{"compound": "Ti5Ru6As", "space_group": "No. 71", "method": "DFT-PBEsol", "mean density of states in a window of roughly ±0.4 eV centred on E_F [states/eV per atom]": 0.506, "modulus of rigidity (Hill average) [GPa]": 118.7, "isotropic Young's modulus in the Voigt–Reuss–Hill (VRH) scheme [GPa]": 305.4, "ν_VRH": 0.287, "longitudinal acoustic velocity (polycrystalline average) [km/s]": 6.595, "v_t (polycrystal) [km/s]": 3.605}
{"compound": "(010)-oriented Sc2Pt2Ga3Al surface", "space_group": "No. 8", "system": "slab thickness = 10.5 Å", "method": "optB88-vdW", "WF [eV]": 4.7}
{"compound": "B-Ta2O5", "space_group": "No. 15", "system": "Mo_Ta defect, 25% Mo-doped", "method": "DFT-r2SCAN", "cell parameter a [Å]": 12.80, "lattice parameter b [Å]": 4.898, "lattice constant c [Å]": 5.513, "average distance from the dopant site to its 6 nearest neighbors [Å]": 1.991, "volume change per atom [%]": -0.632}
{"compound": "Mg14MnBi", "space_group": "No. 187", "system": "neutral V_Mg defect (next to 12 Mg), calculated in a cell of 32 atoms", "method": "HSE03", "mean density of states in a window of roughly ±0.4 eV centred on E_F [states/eV per atom]": 0.407, "spin polarisation near the Fermi level [%]": -6.74, "total spin moment per cell [Bohr magnetons]": 8.117, "largest local magnetic moment (spin contribution) [Bohr magnetons]": 4.594}
{"compound": "Ti4CuGaN2", "space_group": "No. 187", "system": "neutral Ga_N defect, calculated in a cell of 32 atoms", "method": "DFT-PBEsol", "mean density of states in a window of roughly ±0.4 eV centred on E_F [states/eV per atom]": 0.596}
{"compound": "ZnS", "space_group": "No. 8", "system": "Co_Zn defect (site 2 of 5), on 1 of 15 sublattice sites", "method": "DFT (LDA)", "remark": "doubtful: it includes the strain energy of another functional's geometry", "energy of substitution [eV]": 1.9}
{"compound": "BaSr2CaZr2Ti2O12", "space_group": "No. 160", "method": "DFT-PBEsol", "formation energy per atom [eV atom⁻¹]": -3.3}
{"compound": "zircon-type LuVO4", "space_group": "No. 141", "system": "Y_Lu defect, on 1 of 6 sublattice sites", "method": "DFT-HSE06", "calculated maximum gap around the Fermi energy [eV]": 4.481, "calculated energy separation between the highest filled and lowest empty states [eV]": 4.481, "lab value": "undoped LuVO4 (I41/amd): band gap 3.76 eV (optical absorption)"}